First-principles data

We ran GFN1-xTB (tight binding) on tetragonal TiSi5N8 in I-4, tetragonal (6 GPa) and found that its average volume per atom is 10.1 A^3/atom.
We ran revPBE on orthorhombic MgCd3Se4 in Amm2, orthorhombic and found that its mh* (harmonic average over directions) is 0.277 m_0.
When tetragonal Sr2MnCoO6 in P4/mmm, tetragonal (-1.6% biaxial strain parallel to (100)) is calculated with MACE-MPA-0 (machine-learned potential), the ΔE vs. the undeformed cell is 3.187 meV per atom and the mean in-plane stress (negative in compression) is -2.814 GPa.
When monoclinic NbWS4 in Cm, monoclinic (uniaxially strained by +2.4% along [001]) is calculated with vdW-DF-C09, the theoretical bandgap is 0.00 eV.
When monoclinic Ag2In2Sn in Cm, monoclinic (+2% biaxial strain parallel to (100)) is calculated with DFT (PBEsol), the a is 9.813 Å, the lattice constant b is 4.375 Å, the c is 6.895 Å, the volumetric mass density is 8.719 g/cm³, the average nearest-neighbour interatomic distance is 3.005 Å and the minimum first-shell coordination distance d_min of In is 2.974 Å.
We ran MACE-MPA-0 (machine-learned potential) on cubic Pb2NbZrO6 in Fm-3m, cubic and found that its enthalpy of formation is -2.31 eV/atom.
We ran DFT (PBEsol) on rhombohedral MoSn3S8 in R-3m, rhombohedral and found that its average volume per atom is 22.7 A^3/atom.
We ran DFT-LDA on trigonal Ba3SrNb2O9 in P-3m1, trigonal (+1.5% biaxial strain parallel to (0001)) and found that its average volume per atom is 15.1 A^3/atom. As measured, unstrained Ba3SrNb2O9 (P63/mmc) has a volume of 16.33 Å³/atom (diffraction).
When In2Ga6Te3Se5 in P3m1 (at 0.5 GPa) is calculated with vdW-DF-cx (remark: doubtful: the gap is so narrow that the bands may be inverted), the effective mass of electrons is 0.06 m_0.
When LiPd in P-6m2 (+3% biaxial strain in the (10-10) plane) is calculated with PET-OMAD-S (machine-learned potential), the ΔE vs. the undeformed cell is 11.18 meV per atom and the mean in-plane stress (negative in compression) is 3.830 GPa.
We ran SCAN on monoclinic SnGe4Pb in P21, monoclinic and found that its density of states within about 0.4 eV of the Fermi energy is 0.090 states/eV per atom.
We ran PBEsol+D3(BJ) on orthorhombic AlB3N2P2 in Pmm2, orthorhombic (remark: doubtful: it includes the strain energy of another functional's geometry) and found that its enthalpy of formation is -0.21 eV/atom.